DFT results

crystal  space group  system  measured  functional  remark  calculated band gap [eV]
ordered Ge0.875Si0.125  #115  +1% strain applied along the [100] axis  -  GFN1-xTB (tight binding)  -  0.00
C7H6Cl4N2O2  #9  at p = 4 GPa  -  PBEsol+D3  -  2.66
TiSnPtSe6  #146  at p = 1 GPa  -  HSEsol  -  0.50
ordered In0.2Al0.8P0.2Sb0.8  #160  at the lattice parameters of GaAl4PSb4  -  PBEsol  -  0.00
boron nitride (BN)  #187  -  optical gap = 6.04 eV (deep-UV cryogenic micro-photoluminescence of the exciton)  DD-r2SCANH  -  6.66
ordered MoS0.5Se1.5  #156  -1.5% (0001) biaxial strain  -  GLLB-SC  -  1.33
BaIn2O4  #11  -  BaIn2O4 (monoclinic, P21/c): band gap = 2.8 eV (powder, diffuse reflectance)  MS-B86bl  -  2.57
D022 vanadium trialuminide  -  +1% (110) biaxial strain  -  HSEsol  -  0.00
Sr2CuPBi  #11  -  -  optB86b-vdW  -  0.00
Mn3Se4  #176  ferromagnetic  -  HSE06  -  0.00
AlHBrI  #164  -  -  MS-B86bl  doubtful: the gap is so narrow that the bands may be crossed or inverted  0.07
C5H8Te3  #15  -  -  GW (G₀W₀@r2SCAN)  -  2.22
Ni3Ga  #139  -  Ni3Ga (Cu3Au type, Pm-3m): band gap = 0 eV (a metal, no gap)  PBEsol  -  0.00
nickel dioxide (NiO2)  #141  -  -  HISS  doubtful  0.37
Bi2RuFeO6  #12  -  -  HSE06  -  0.00
ZrVCu2Ga4  #99  -3% strain applied along the [100] axis  -  HSE06  -  0.00